DFT results

| Compound | Space group | Case | Method | Remark | Calculated Eg [eV] | observed |
|---|---|---|---|---|---|---|
| Gd2MnCoPb2 | P-4m2 | - | LDA (VWN) | - | 0.00 | - |
| AuCuSb | Pmm2 | -0.5% biaxial strain parallel to (001) | PBEsol | - | 0.00 | - |
| CdZnO2 | R3m | -0.5% biaxial strain parallel to (0001) | PBEsol+U | doubtful: so small a gap may close between the k-points | 0.08 | - |
| Sn4S3Se | Imm2 | -3% uniaxial strain along [100], other dimensions held | LDA | - | 0.00 | SnS0.75Se0.25 (alloy, orthorhombic, Pnma): smallest direct gap 1.2 eV (film, UV-Vis transmission) |